compound; symmetry; case; expt.; functional; result
TiIr₂; #227; -; -; DFT-HSE06; bulk modulus 283 GPa
C₅H₃I₂N; #42; at 3 GPa; C5H3I2N (Fmm2) at ambient pressure: volume = 16.30 Å³/atom (148 K, diffraction); DFT (LDA); volume 13 Å³/atom